With MACE-MPA-0 (machine-learned potential), we obtain for LaAuCdGe2 (space group I-4m2) a V/N of 22 Å³/atom.
Calculations on Li4HgP2 (space group R-3m) with evGW0@r2SCAN yield a calculated Eg^dir of 2.547 eV.
With MACE-MPA-0 (machine-learned potential), we obtain for KRbAl2Si2 (space group P4mm) a V/N of 27 Å³/atom.
Calculations on BeTe (space group P42/mnm) with PBEsol yield a V/N of 23 Å³/atom.
With r²SCAN, we obtain for ordered Ti0.5Hf0.5Zn2 (space group F-43m) (in the unit cell of TiNbZn4) an average DOS within approximately ±0.2 eV of the Fermi level of 0.380 states/eV per atom, a spin polarization near EF of 9.73 % and a maximum local spin moment of 1.477 μ_B.
With HSE06, we obtain for Cu2SiTeS2 (space group Cc) a formation energy per atom of -0.4 eV per atom.
Calculations on Hf2VPd2 (space group I4/mmm) with MACE-MPA-0 (machine-learned potential) (remark: doubtful: the cell and its end members may not have kept one structure) yield a mixing energy relative to V3Pd2 and Hf3Pd2 in the I4/mmm structure of -49.19 meV/atom.
Calculations on Hf3Pt2SSe9 (space group P3m1) (ε_[1-100] = +1%, uniaxial) with r2SCAN+rVV10 (remark: without LO-TO splitting) yield a highest phonon wavenumber at q = 0 (without LO–TO splitting) of 304 cm-1.
Calculations on ordered Sr0.5Ca0.5As (space group P-6m2) with r²SCAN yield a V/N of 29 Å³/atom.
With rVV10, we obtain for CaTlSCl (space group R3m) a calculated bandgap energy of 2.4 eV.
With PBEsol+SOC, we obtain for Ca4Po3S (space group Pm-3m) an electron effective mass of 0.31 m_0.
Calculations on ZrCuSn (space group P63mc) (biaxially strained by +1.5% in the (0001) plane, cell otherwise fixed) with PBEsol (remark: without LO-TO splitting) yield a highest phonon wavenumber at q = 0 (without LO–TO splitting) of 201 cm-1.
Experimentally, unstrained Se (P3121) has a volume of 27.26 Å³/atom (diffraction). Calculations on trigonal Se (space group P3121) (ε_[0001] = +1%, uniaxial) with r2SCAN+rVV10 yield a V/N of 27 Å³/atom.
Calculations on Sr2SiGeN4 (space group I-4) with r2SCAN+D3(BJ) yield a ⟨ε∞⟩ of 4.984, an orientationally averaged refractive index in the long-wavelength limit of 2.232 and an extraordinary minus ordinary refractive index of -0.092.
Calculations on Sn3S2Se4 (space group P-3m1) with r2SCAN+D3(BJ) yield a lowest zone-centre optic mode frequency (negative when imaginary) of 19.12 cm-1.
With r²SCAN, we obtain for PtCoNi2Si2 (space group P4mm) a formation energy per atom of -0.5 eV per atom.
With PBEsol, we obtain for YScIn2N4 (space group I4/mmm) (at a pressure of 8 GPa) a V/N of 12 Å³/atom.
With r2SCAN+D3(BJ)-ATM, we obtain for Ca2Pd2Sn (space group Immm) an average DOS within approximately ±0.2 eV of the Fermi level of 0.459 states/eV per atom.
Calculations on Y2NbVO8 (space group I-4) with WC (remark: doubtful) yield an electron effective mass of 3.44 m_0.
Calculations on Sn2Ge5Si (space group P3m1) (+3% uniaxial strain along [0001]) with AM05 yield a V/N of 26 Å³/atom.
Calculations on MnPd5 (space group P-62m) with HSE06 (remark: not the ground state) yield a lowest zone-centre optic mode frequency (negative when imaginary) of 90.81 cm-1.
With PBEsol, we obtain for Al3BN2As2 (space group Cm) a formation energy per atom of -0.5 eV per atom.
With r2SCAN+D3(BJ)-ATM, we obtain for SrNb2O6 (space group C2/m) an electron effective mass of 1.14 m_0.
Calculations on YTiAu2Ge2 (space group P3m1) with MACE-MPA-0 (machine-learned potential) yield a lowest zone-centre optic mode frequency (negative when imaginary) of 60.83 cm-1.
With PBEsol, we obtain for Ca2Mg3Ga (space group R-3m) a V/N of 25 Å³/atom.
With MACE-MPA-0 (machine-learned potential), we obtain for ordered PbSi0.25Ge0.75 (space group R3m) a bulk modulus K of 33 GPa.
Calculations on GaGeSb (space group R-3m) with PET-OMAD-S (machine-learned potential) yield a bulk modulus K of 50 GPa.
Calculations on CrWCl4F2 (space group P-1) with PBEsol yield a formation energy per atom of -1.3 eV per atom.
Calculations on Rb2CdGeSe4 (space group I-42m) with r²SCAN yield a V/N of 30 Å³/atom.
Calculations on MgGeP2O8 (space group C2/m) with WC (remark: doubtful: it includes the strain energy of another functional's geometry) yield a formation energy per atom of -2.2 eV per atom.
Calculations on Sr2Lu2Cu2Se3S3 (space group Cm) with HSE03+SOC yield a calculated bandgap energy of 1.8 eV.
Calculations on Ge2C (space group I-4m2) with SOGGA11 yield a V/N of 15 Å³/atom.